Comparing methods with experiment: lattice constant a

Y4Zr3O12 (R-3): experiment: 9.735 Å (δ-phase, rhombohedral, X-ray powder diffraction) | calculated: hybrid DFT (HSE06) 5.627 Å
HoAuPb (F-43m): experiment: 6.718 Å (diffraction) | calculated: DFT (PBEsol) 6.785 Å
BaCo2Al9 (P6/mmm): experiment: 7.916 Å (powder XRD); 7.91 Å | calculated: DFT (PBE) 7.916 Å
spinel CuGa2O4 (Fd-3m): experiment: 8.304 Å (spinel); 8.31 Å (spinel) | calculated: DFT (PBE) 8.443 Å; DFT (r2SCAN) 8.321 Å; DFT (PBEsol) 8.332 Å